compound	space group	case	theory	remark	result	expt.
PtAg3	Pm-3m	+3% uniaxial strain along [111]	AM05	doubtful	mean magnitude of the group velocity on the Fermi surface 8.931 10⁵ m/s	-
monoclinic Ni4Ti2ZrHfGe4	Pm, #6	sheared by +3.38% between the [010] and [001] axes	PET-MAD-S 1.6 (machine-learned potential)	-	energy difference ΔE with respect to the unstrained lattice 5.051 meV/atom; shearing stress 2.945 GPa	-
Ba4PoTe3	Pm-3m	+2.4% biaxial strain in the (001) plane	PBEsol	-	min. optical phonon freq. at Γ (imag. as negative) 35.92 cm^-1; average high-frequency dielectric constant 6.277; orientationally averaged refractive index in the long-wavelength limit 2.505	-
orthorhombic AuPtAg10	Fmmm, #69	-1.5% (100) biaxial strain	SOGGA	-	cell volume per atom 16.0 Å^3/atom	-
tetragonal Al2Cu3Ta	P4/mmm, #123	-	optPBE-vdW	without LO-TO splitting	highest optical phonon frequency at Γ 285 cm^-1	-
monoclinic InK4I3Br2	C2/m, #12	uniaxial strain ∥ [010]: +2%	PBEsol	-	cell volume per atom 40.0 Å^3/atom	-
ZrSiO4	P63mc	-	GAM	-	cell volume per atom 23.3 Å^3/atom	ZrSiO4 (I41/amd): volume = 10.94 Å³/atom (diffraction)
orthorhombic MgCa2PAs	Cmc2_1, #36	+2.4% (010) biaxial strain	PET-OMat-S (machine-learned potential)	-	cell volume per atom 25.6 Å^3/atom	-
K2LiAlH6	Fm-3m	at 1.5 GPa	r²SCAN	without LO-TO splitting	highest optical phonon frequency at Γ 1554 cm^-1	-
Al5P3BiSb	R3m	-	PET-MAD-S 1.6 (machine-learned potential)	without LO-TO splitting	highest optical phonon frequency at Γ 449 cm^-1	-
hexagonal CuNiBa	P-6m2, #187	lattice parameters set to BaNiZn values	r²SCAN	-	direction-averaged ρλ 18.35 10⁻¹⁶ Ω m²; resistivity–mean free path product in the basal plane 14.18 10⁻¹⁶ Ω m²; ρλ along the c-axis 44.69 10⁻¹⁶ Ω m²	-
In3Ga4Sb7	R3m	-	PET-OMat-S+D3(BJ) (machine-learned potential)	without LO-TO splitting	highest optical phonon frequency at Γ 213 cm^-1	-
rhombohedral potassium hexafluorotantalate (KTaF6)	R-3, #148	lattice parameters set to TlTaF6 values	DD-PBE0	-	theoretical minimum direct energy gap 14.04 eV	-
hexagonal AlCuY	P-62m, #189	-	r²SCAN	-	cell volume per atom 19.0 Å^3/atom	-
trigonal WZrCrN3	P3m1, #156	-	PET-OMat-S (machine-learned potential)	-	cell volume per atom 10.4 Å^3/atom	-
Co7Ge	Fm-3m	-	r²SCAN	-	mass per unit volume 9.012 g/cm^3; mean nearest-neighbour distance 2.509 angstrom; lattice constant a 7.098 angstrom; ⟨d⟩ from the Co site to its 12 NNs 2.509 angstrom	-